{"compound": "WMoTaZrSi8", "space_group": "P2", "method": "PET-OMAD-S (machine-learned potential)", "bulk modulus [GPa]": 174}
{"compound": "In4BrClI2", "space_group": "Cm", "method": "GGA-PBEsol", "bulk modulus [GPa]": 21}
{"compound": "Fe2LaBaO6", "space_group": "Fm-3m", "method": "r²SCAN", "remark": "doubtful", "bulk modulus [GPa]": 158}
{"compound": "Mg2SiGeO6", "space_group": "R3", "method": "rigid-ion Morse (force field)", "bulk modulus [GPa]": 194}
{"compound": "Cd5SSe2Te2", "space_group": "Cm", "method": "PET-OMat-S (machine-learned potential)", "bulk modulus [GPa]": 41}
{"compound": "ordered Mg0.5Zn0.5Se", "space_group": "P63mc", "method": "GGA-PBE", "bulk modulus [GPa]": 51}
{"compound": "chalcopyrite-type ZnGeP2", "method": "GGA-PBE", "bulk modulus [GPa]": 75, "observed": "bulk modulus = 79 GPa (energy-dispersive x-ray diffraction in a diamond anvil cell)"}
{"compound": "MgGeO3", "space_group": "C2/m", "method": "MACE-MPA-0+D3(BJ) (machine-learned potential)", "bulk modulus [GPa]": 142, "observed": "MgGeO3 (R-3): bulk modulus = 180 GPa (single crystal, high-pressure single-crystal X-ray diffraction)"}
{"compound": "PdNiAu2", "space_group": "P4/mmm", "method": "EAM (force field)", "bulk modulus [GPa]": 162}
{"compound": "TaAsP", "space_group": "C2/m", "method": "GGA-PBEsol", "bulk modulus [GPa]": 163}
{"compound": "In2Sc3YN6", "space_group": "Pmm2", "method": "PET-OMat-S (machine-learned potential)", "bulk modulus [GPa]": 173}
{"compound": "NiFeF4", "space_group": "Cmmm", "method": "GGA-PBEsol", "bulk modulus [GPa]": 115}
{"compound": "IrCo3", "space_group": "Pm-3m", "method": "r²SCAN", "remark": "doubtful", "bulk modulus [GPa]": 227}
{"compound": "Cu4LaCaGe4", "space_group": "C2/m", "method": "PET-OMAD-S (machine-learned potential)", "bulk modulus [GPa]": 88}
{"compound": "TiCl4", "space_group": "P2/c", "method": "optB88-vdW", "bulk modulus [GPa]": 17}
{"compound": "Pb3SnSe4", "space_group": "Pm-3m", "method": "GGA-PBEsol", "bulk modulus [GPa]": 55}